Crystal, Space group, System, observed, Theory, Remark, Result
TaNb4C5, R-3m, -, -, PET-OMAD-S (machine-learned potential), -, volume 11.0 Å³/atom
BaO6SrTi2, Pmm2, "+2.4% strain along [001], no Poisson relaxation", "BaO6SrTi2 (alloy, Pm-3m): band gap 3.46 eV (film, optical absorption edge)", HSE06, -, calculated band gap 3.59 eV
Pb2S2SeZn, I-4m2, -, -, HSE06, -, calculated smallest direct gap 1.232 eV
CuInSe2, P-4m2, +3% uniaxial strain parallel to [001], -, optB88-vdW, -, "energy relative to the unstrained cell 2.265 meV/atom; uniaxial stress, positive in tension 0.947 GPa"
gamma-TiH, P42/mmc, +1.2% biaxial strain in the (001) plane, -, MACE-MPA-0 (machine-learned potential), -, lowest optical phonon at the zone centre (negative if imaginary) 162.0 cm⁻¹
ilmenite-type O3TiZn, -, -, -, rigid-ion Morse (force field), -, volume 10.4 Å³/atom
MgO8Rh4Zn, F-43m, -, -, HSE06@PBE, -, calculated band gap 2.54 eV
Sr3PBi, Pm-3m, -, -, r2SCAN+SOC, doubtful: the gap is so narrow that the bands may be crossed or inverted, calculated smallest direct gap 0.022 eV
ZrSi5N8, I-4, -, -, PET-OMAD-S (machine-learned potential), -, lowest optical phonon at the zone centre (negative if imaginary) 79.92 cm⁻¹
MoS2Se4Sn2, P-3m1, -, -, rev-vdW-DF2, -, density of states within about 0.2 eV of the Fermi level 0.234 states/eV per atom
Hg5MgSe3Te3, P3m1, keeping the MgCd5Se3Te3 lattice, -, PET-OMat-S (machine-learned potential), -, elastic constant C44 10.37 GPa; Poisson's ratio (Hill average) 0.361; longitudinal speed of sound in a polycrystal 2.857 km/s; transverse speed of sound in a polycrystal 1.333 km/s; elastic Debye temperature 139.9 K
AsPZn3, Cmme, -, -, AM05, -, density of states within about 0.2 eV of the Fermi level 0.191 states/eV per atom
Li3Ga2FeS6, -, sheet, -, GGA-PBEsol, not the ground state, net magnetic moment 0.42 μB/atom
Cu2CdSnO4, P-3m1, at 10 GPa, -, GGA-PBEsol, -, lattice constant a 3.258 Å; lattice constant c 11.48 Å; density 6.646 g/cm³; mean distance to the nearest neighbour 1.865 Å; shortest distance from Cu to its first shell of neighbours 1.728 Å; longest distance from Cu to its first shell of neighbours 1.828 Å
AgBr2K, P-3m1, -, -, PET-MAD-S 1.6 (machine-learned potential), -, formation energy -1.28 eV/atom
Ba2O6TiZr, Fm-3m, -, -, r²SCAN, doubtful: it includes the strain energy of another functional's geometry, formation energy -3.52 eV/atom
ZrMoC2, P4/mmm, +0.75% biaxial strain in the (001) plane, -, r²SCAN, -, calculated band gap 0.00 eV
FeMnNi6, P4/mmm, -, -, MEAM (force field), -, volume 11.3 Å³/atom
ordered Ge0.25Si0.75O2, C2/m, under biaxial strain of +1% in the (100) plane, -, GGA-PBE, -, volume 8.5 Å³/atom
Pt, Fm-3m, at 5 GPa, -, AM05, -, density of states within about 0.2 eV of the Fermi level 1.724 states/eV per atom; mean Fermi velocity 4.466 10⁵ m/s
WMoTe4, -, sheet, -, PBE0@PBE, -, ionization energy 5.28 eV
CoGeNiSi, P21, under biaxial strain of +2% in the (001) plane, -, PET-MAD-S 1.6 (machine-learned potential), -, volume 11.7 Å³/atom
MgGeN2, R3m, -, -, GGA-PBE, -, elastic constant C44 52.90 GPa
GaSb, -, "+3% strain along [110], no Poisson relaxation", "GaSb (F-43m): highest zone-centre phonon 226 cm⁻¹ (by Raman scattering, on a bulk sample)", GGA-PBE, without LO-TO splitting, highest zone-center phonon frequency 204 cm-1
CaH4Pb, Pmn21, -, -, r²SCAN, -, volume 13.0 Å³/atom
Br6SiZn, -, two-dimensional crystal, -, HSE06@PBE, -, electron affinity 3.96 eV
Cr2HfCN2, I4/mmm, +4.5% shear strain between [110] and [001], -, MACE-MPA-0 (machine-learned potential), not the ground state, energy relative to the unstrained cell 2.114 meV/atom; shear stress 2.246 GPa
CsCl-type LiAg, Pm-3m, -, volume 15.90 Å³/atom (diffraction), GGA-PBEsol, -, volume 14.9 Å³/atom
ordered Hf0.5Ti0.5C, P4/mmm, -, -, GGA-PBEsol, -, elastic constant C33 552.3 GPa; elastic constant C44 169.5 GPa; Poisson's ratio (Hill average) 0.206; longitudinal speed of sound in a polycrystal 7.351 km/s; transverse speed of sound in a polycrystal 4.473 km/s; elastic Debye temperature 658.4 K
Ba4Cu2O3Se3, Cm, -, -, r2SCAN+D4, -, mean electron effective mass 0.55 m_e
monoclinic ZrO2, P21/c, -, "highest zone-centre phonon 757 cm⁻¹ (monoclinic, highest Raman-active mode, Raman spectroscopy)", SevenNet-0 (machine-learned potential), without LO-TO splitting, highest zone-center phonon frequency 689 cm-1
InLaLi2, Fm-3m, -, -, RPBE+D3, -, volume 23.0 Å³/atom